DFT results

Formula	Space group	Case	Theory	Remark	V/N [Å^3/atom]	experiment
hafnium oxide	P4₂/nmc, tetragonal	+1.2% biaxial strain in the (100) plane	PET-MAD-S 1.6+D3(BJ) (machine-learned potential)	-	11	unstrained HfO2 (P21/c): volume 11.53 Å³/atom (diffraction)
In2Ga4PAs5	Pmm2	-3.6% uniaxial strain along [001]	B3LYP	-	25	-
SnSc₂	I4/mmm, tetragonal	-	r²SCAN	-	23	-
Ga₂Ag₂GeO₆	C2/m, monoclinic	at 6 GPa	LDA	-	12	-
InTl₃K₂Br₆	C2, monoclinic	+0.5% biaxial strain in the (001) plane	PBEsol	-	35	-
HfSi₅C₆	R3, rhombohedral	-3% biaxial strain in the (0001) plane	PBEsol	-	11	-
A15 SnMo₃	-	-	optB88-vdW	-	17	-
RhNb	P2/m, monoclinic	-	PBEsol	-	15	RhNb (P4/mmm): volume 15.38 Å³/atom (diffraction)
TiZrGe	P4/nmm	-	HSE06	-	18	-
V2CN	P3m1	-	HSE06	-	9	-
Ca₃Sr₃GeO₈	C2/m, monoclinic	-	PET-OMat-S+D3(BJ) (machine-learned potential)	-	15	-
Ta2NbVN4	P4mm	-	MACE-MPA-0 (machine-learned potential)	not the ground state	10	-